PET-MAD-S 1.6+D3(BJ) (machine-learned potential) run on Sc2AlN3 [Immm], -1% uniaxial strain along [001] finished: V/N = 10.2 Å3/atom
PET-MAD-S 1.6 (machine-learned potential) run on orthorhombic RuPt₃ [Cmmm] finished: V/N = 14.8 Å3/atom
PET-OMat-S (machine-learned potential) run on W3Te4 [P63/m], -3% uniaxial strain along [1-100] finished: V/N = 24.6 Å3/atom
rigid-ion Morse (force field) run on monoclinic Sc₂O₃, -1.5% uniaxial strain along [001] finished: V/N = 11.5 Å3/atom [expt.: unstrained Sc2O3 (Ia-3): volume = 11.80 Å³/atom (diffraction)]
rev-vdW-DF2 run on Ir2CdAl [P4/mmm] finished: V/N = 15.3 Å3/atom
r²SCAN run on cubic Cu₂P [Fm3̄m] finished: V/N = 13.5 Å3/atom
r²SCAN run on La3Cd2 [I4/mmm] finished: V/N = 31.5 Å3/atom
PET-OMat-S (machine-learned potential) run on tetragonal VRu [P4/mmm] finished: V/N = 13.6 Å3/atom [expt.: volume = 13.55 Å³/atom (diffraction)]
r²SCAN run on RhNi2Zn3 [P4/mmm] finished: V/N = 12.2 Å3/atom
optB88-vdW run on tetragonal CaSc₂Se₄ [I422] finished: V/N = 26.7 Å3/atom
HISS run on In2PAs [P3m1] finished: V/N = 26.5 Å3/atom
r²SCAN run on cubic MnAu₂Ga [Fm3̄m] finished: V/N = 16.4 Å3/atom
r²SCAN run on YIn3Sc4Te4 [I4mm] finished: V/N = 28.0 Å3/atom
LDA run on tetragonal La₂NiZnB [P4/mmm] finished: V/N = 21.2 Å3/atom
r²SCAN run on tetragonal YVO₄ [I4₁/amd] finished: V/N = 13.3 Å3/atom [expt.: volume = 13.28 Å³/atom (diffraction)]
PBE0 run on monoclinic In₂GaAlP₃As [Cm] finished: V/N = 23.2 Å3/atom
r²SCAN+rVV10 run on rhombohedral C [R3̄m] finished: V/N = 8.9 Å3/atom [expt.: C (Fd-3m): volume = 5.67 Å³/atom (diffraction)]
HSE12s run on tetragonal Y₂FeZnC [P4/mmm], +2.4% uniaxial strain along [110] finished: V/N = 17.9 Å3/atom
SevenNet-l3i5 (machine-learned potential) run on BaYLi2 [P4/mmm] finished: V/N = 33.9 Å3/atom
r²SCAN run on rock-salt PbTe, +1.5% uniaxial strain along [110] finished: V/N = 35.1 Å3/atom [expt.: unstrained PbTe (Fm-3m): volume = 33.60 Å³/atom (diffraction)]
GGA-PBEsol run on WNb2Al [P4/mmm] finished: V/N = 16.6 Å3/atom
LDA run on rhombohedral ordered Ba₀.₅Ca₀.₅F [R3̄m] finished: V/N = 24.3 Å3/atom
rMS-RPBEl run on TaCu5 [P4/mmm] finished: V/N = 12.6 Å3/atom
WC run on WC-type MoP, +1% biaxial strain in the (0001) plane finished: V/N = 14.5 Å3/atom [expt.: unstrained MoP (P-6m2): volume = 14.35 Å³/atom (diffraction)]
r²SCAN run on Sn3SiGe4 [Cm], at 0.5 GPa finished: V/N = 26.8 Å3/atom
GGA-PBEsol run on orthorhombic CaHg₂Cd₂S₅ [Imm2] finished: V/N = 26.0 Å3/atom
MACE-MPA-0 (machine-learned potential) run on tetragonal Sr₂RuN₂ [I4/mmm] finished: V/N = 19.4 Å3/atom
BEEF-vdW run on Li2BaTiO4 [I-42m] finished: V/N = 13.7 Å3/atom
MACE-MPA-0 (machine-learned potential) run on SnTe2 [Pnnm] (remark: doubtful: it relaxed to a cell whose proportions differ from the given one's by over 8%) finished: V/N = 37.4 Å3/atom
PET-MAD-S 1.6 (machine-learned potential) run on cubic Cu₄SnBi [F4̄3m] finished: V/N = 16.2 Å3/atom
GGA-PBEsol run on tetragonal ordered Hf₀.₂₅Zr₀.₇₅C [I4/mmm] finished: V/N = 12.6 Å3/atom
GGA-PBEsol run on rhombohedral ordered Mg₀.₄Zn₀.₆Se [R3m] finished: V/N = 23.8 Å3/atom